tetragonal O6Pb2RuTa [P4/mmm, No. 123], at 5 gigapascals | HSE06 | calculated band gap: 0.00 eV
triclinic InS5ScTe [P1, No. 1] | DSH | calculated band gap: 2.81 eV
weberite-type La3NbO7 [Pnma, No. 62] | HSE06 | calculated band gap: 4.48 eV [expt.: La3NbO7 (phase not stated): band gap = 3.9 eV (powder)]
monoclinic Au4V [C2/m, No. 12], under biaxial strain of -1.6% in the (001) plane | HSE06 | calculated band gap: 0.00 eV
monoclinic Ca4SeSr2Te5 [C2/m, No. 12], +2% [010] uniaxial strain, lateral dimensions fixed | HSE06 | calculated band gap: 2.38 eV
C16H16N2Se4 [P-1], on the lattice of C16H16N2S4 | DD-RSH-CAM | calculated band gap: 3.09 eV
HfRuRhIn [P42/mmc] | HSE06 | calculated band gap: 0.00 eV
cubic CaSiO3 perovskite [Pm-3m] | LDA (VWN) | calculated band gap: 3.90 eV
monoclinic silver chromium thiophosphate [P2/c, No. 13], uniaxial strain ε = -1.2% along [001] | HSE06 (remark: not the ground state; doubtful: the step to a band edge, which was taken from another method's bands, may not hold here) | calculated band gap: 2.16 eV [expt.: unstrained AgCrP2S6 (P2/c): optical gap = 1.32 eV (300 K, absorption onset from transmission and reflection)]
orthorhombic Al3InNb12 [Pmmm, No. 47] | vdW-DF-C09 | calculated band gap: 0.00 eV
rhombohedral CoPd5 [R32, No. 155], at 12 gigapascals | MS-PBEl | calculated band gap: 0.00 eV
BaMgAg2Al [I-4m2], +1% uniaxial strain along [110], other dimensions held | r2SCAN | calculated band gap: 0.00 eV